Computed values

Q: What does GGA-PBE give for Sr3Mn2O7 (I4/mmm)?
A: The E_f is -2.4 eV atom⁻¹.

Q: What does r²SCAN give for N2OU2Yb (I4/mmm)?
A: The D_calc is 13.33 g/cc, the energy relative to the most stable decomposition products is 53 meV atom⁻¹, the E_coh is 6.25 eV atom⁻¹ and the N(EF) is 0.58 per eV per atom.

Task: estimate the r2SCAN+rVV10 result for Ba2O9V3 (P2_1).
Answer: D_calc 4.67 g/cc, energy relative to the most stable decomposition products 1 meV atom⁻¹ and E_coh 6.21 eV atom⁻¹

Task: estimate the r2SCAN+U fit to orders, mean field result for cubic Cl3MnTl (transition: Néel).
Answer: mean-field Néel temperature T_N from energy mapping 152 K

Task: estimate the r²SCAN result for BaCu4LaO8 (Pmmm).
Answer: E_f -1.6 eV atom⁻¹

Task: estimate the r²SCAN result for Fe2S3Tl (P2_1/m).
Answer: E_f -0.6 eV atom⁻¹

Task: estimate the r2SCAN+rVV10 result for C6Cs2FeLiN6 (Fm-3m).
Answer: average volume per atom 18 Å³/atom
Measurements on it find a volume of 18.46 Å³/atom (diffraction).

Q: What does r²SCAN give for KTl (Cmce)?
A: The magnetic moment per atom is 0.0 μB/atom.

Task: estimate the r2SCAN+rVV10 result for Rb2HgO2 (I4/mmm).
Answer: D_calc 5.67 g/cc, energy relative to the most stable decomposition products -238 meV atom⁻¹ and E_coh 2.81 eV atom⁻¹

Q: What does r²SCAN give for TlOF (Fddd)?
A: The average volume per atom is 14 Å³/atom.

Task: estimate the r2SCAN+U result for AlFe2O6V (P1).
Answer: average volume per atom 10 Å³/atom

Task: estimate the r2SCAN+rVV10 result for CdCl2P5Si5 (P3m1).
Answer: average volume per atom 21 Å³/atom

Task: estimate the r²SCAN result for AuF5Li2 (I4/m).
Answer: magnetic moment per atom 0.0 μB/atom

Q: What does HSE give for rhombohedral AlBiO3?
A: The calculated minimum direct band gap is 4.02 eV.

Q: What does GGA-PBE give for LaBiOS2 (P4/nmm)?
A: The magnetic moment per atom is 0.0 μB/atom.

Task: estimate the r2SCAN+D4 result for CN2Zn (I-4m2).
Answer: average volume per atom 13 Å³/atom
In the lab, CN2Zn (I-42d) shows a volume of 13.16 Å³/atom (293 K, diffraction).

Task: estimate the r²SCAN result for IrS2 (C2/m).
Answer: D_calc 8.35 g/cc, energy relative to the most stable decomposition products 27 meV atom⁻¹, E_coh 4.84 eV atom⁻¹ and N(EF) 0.31 per eV per atom
Experiment gives IrS2 (Pnma) a cohesive energy of 4.77 eV per atom. Experiment gives IrS2 (orthorhombic, Pnma) a density of 8.43 g/cm³.

Q: What does r²SCAN give for CaVSi2O6 (C2/c)?
A: The magnetic moment per atom is 0.0 μB/atom.

Task: estimate the r²SCAN result for Na2O3Ti (C2/c).
Answer: D_calc 2.96 g/cc, energy relative to the most stable decomposition products -19 meV atom⁻¹ and E_coh 5.22 eV atom⁻¹
In the lab, Na2O3Ti (phase not stated) shows a density of 3.19 g/cm³.

Q: What does r²SCAN give for AuCd (P222_1)?
A: The average volume per atom is 20 Å³/atom.
When AuCd (Pm-3m) is measured, the volume is 18.30 Å³/atom (diffraction).

Q: What does r2SCAN+D4 give for Zn2Mo3O8 (R3m)?
A: The average volume per atom is 11 Å³/atom.
In experiments on Zn2Mo3O8 (P63mc), the volume is 11.00 Å³/atom (18 K, diffraction).

Q: What does GGA-PBE give for Cl3CrRb (C2/c)?
A: The D_calc is 2.85 g/cc, the energy relative to the most stable decomposition products is 56 meV atom⁻¹ and the E_coh is 3.26 eV atom⁻¹.

Q: What does GGA-PBE give for Ru3S3Sb2Te (Pc)?
A: The magnetic moment per atom is 0.0 μB/atom.

Task: estimate the r²SCAN result for RaBaPo2 (Fd-3m).
Answer: average volume per atom 49 Å³/atom

Q: What does r²SCAN give for SiTa3V2W (Cmm2)?
A: The E_f is -0.2 eV atom⁻¹.

Q: What does HSE give for Br3CdCs2I (Cc)?
A: The calculated electronic band gap is 4.5 eV.

Q: What does r2SCAN+U give for CrF3Tl (C222_1)?
A: The E_f is -2.4 eV atom⁻¹.

Q: What does r²SCAN give for HgO2Sr (P6_3/mmc)?
A: The D_calc is 6.72 g/cc and the E_coh is 3.77 eV atom⁻¹.

Q: What does GGA-PBEsol give for BeSn3Zr5 (P6_3/mcm)?
A: The D_calc is 7.51 g/cc and the N(EF) is 0.71 per eV per atom.

Task: estimate the r²SCAN result for spinel CdLu2S4.
Answer: magnetic moment per atom 0.0 μB/atom

Q: What does r2SCAN+rVV10 give for tetragonal scheelite BiVO4 (I41/a)?
A: The D_calc is 7.13 g/cc, the energy relative to the most stable decomposition products is -76 meV atom⁻¹ and the E_coh is 5.32 eV atom⁻¹.
As measured, BiVO4 (pucherite, Pbcn) has a density of 6.69 g/cm³.

Q: What does r2SCAN+rVV10 give for As3PS4Te (P-1)?
A: The calculated electronic band gap is 1.3 eV.